- fluorite-type Al2Pt: r2SCAN lattice constant a 5.9055 Å [expt.: a = 5.922 Å (cubic)]
- epsilon1-Cu3Ge in Pmmn, with the a axis shorter than b: RPBE lattice constant a 4.2787 Å, lattice constant b 5.3639 Å, lattice constant c 4.6488 Å [expt.: a = 4.2 Å (on the paper's own axes)]
- Zr2Si in #140: RPBE lattice constant a 6.6689 Å, lattice constant c 5.3421 Å [expt.: a = 6.609 Å (tetragonal)]
- La-substituted wurtzite Al0.67Sc0.33N (8.33% cation-site substitution), (0001) film, in-plane biaxial strain -1%, a single quasi-random Al28Sc16La4N48 configuration: r2SCAN (remark: not checked against measurements) lattice constant a 3.300 Å, lattice constant c 5.170 Å
- rutile TiO2 with 1 Sr for Ti and 2 F for O in 8 formula units, lowest arrangement found, stress-free, space group Imm2, the ideal rutile cell's axes a ≤ b: PBEsol (remark: not checked against measurements) lattice constant a 4.975 Å, lattice constant b 4.975 Å, lattice constant c 2.974 Å, volume per formula unit 36.17 Å³, largest deviation of a cell angle from 90° 10.6 degrees
- Zr-doped BaTiO3 perovskite (4 Zr replacing Ti per 8 f.u.), Cc (No. 9), one stress-free SQS cell, pseudocubic setting with a ≤ b ≤ c: LDA (remark: not checked against measurements) lattice constant a 4.055 Å, lattice constant b 4.059 Å, lattice constant c 4.059 Å, volume per formula unit 66.81 Å³, mean bond angle at the anions that join octahedra 175.4 degrees, largest deviation of a cell angle from 90° 0.1 degrees
- 180° DW on (10-10) in wurtzite-type Al0.667Mg0.167Zr0.167N, inversion domain boundary of zigzag IDB* type, one randomly generated alloy arrangement with 216 sites: r²SCAN+rVV10 lattice constant a (of a single domain) 3.252 Å, lattice constant c (of a single domain) 5.002 Å
- orthorhombic Pca2_1 ZrO2:Si with Si on 6.25% of cation sites and the dopants put into adjacent cation planes in turn, the planes normal to the polar phase's c axis, variable-cell relaxation to zero stress, Zr30Si2O64 supercell: r2SCAN (remark: not checked against measurements) lattice constant a 5.326 Å, lattice constant b 5.049 Å, lattice constant c 5.079 Å
- Be/Hf co-substituted wurtzite AlN with cation-site fractions of 16.7% Be and 16.7% Hf, stress-free, Al32Be8Hf8N48 SQS supercell, one configuration: HSE06 (remark: not checked against measurements) lattice constant a 3.171 Å, lattice constant c 4.886 Å
- polar orthorhombic (Pca21) ZrO2 with La on 6.25% of the cation sites and compensating vacancies on 1.56% of the O sites, with the dopants filling adjacent cation planes in turn, normal to the polar phase's c axis, stress-free, Zr30La2O63 cell: r2SCAN (remark: not checked against measurements) lattice constant a 5.300 Å, lattice constant b 5.115 Å, lattice constant c 5.139 Å
- Pd5Ca in #191: r2SCAN lattice constant a 5.295 Å, lattice constant c 4.424 Å [expt.: a = 5.147, c = 4.224 Å (diffraction)]
- AlN in the wurtzite structure with 12.5% Mg and 12.5% Hf cation substitution and sequential dopant filling of adjacent basal planes, variable-cell relaxation to zero stress, Al36Mg6Hf6N48 supercell: LDA (remark: not checked against measurements) lattice constant a 3.157 Å, lattice constant c 5.089 Å
- polar orthorhombic (Pca21) HfO2 with Er on 6.25% of the cation sites and compensating vacancies on 1.56% of the O sites, (111) film at 0% biaxial strain, one quasi-random Hf30Er2O63 cell: r²SCAN+rVV10 (remark: not checked against measurements) lattice constant a 5.239 Å, lattice constant b 5.033 Å, lattice constant c 5.077 Å
- rock-salt TiC in Fm-3m: r2SCAN lattice constant a 4.328 Å [expt.: a = 4.328 Å (rock-salt (B1), diffraction database reference)]
- wurtzite-structure ZnO, (0001) film, ε_xx = ε_yy = +2%: PBEsol (remark: not checked against measurements) lattice constant a 3.294 Å, lattice constant c 5.105 Å
- layered hexagonal (held flat) AlN with Zn on 25% of the cation sites and Hf on 25% of the cation sites, stress-free, one quasi-random Al24Zn12Hf12N48 cell: PBEsol (remark: not checked against measurements) lattice constant a 3.451 Å, lattice constant c 4.381 Å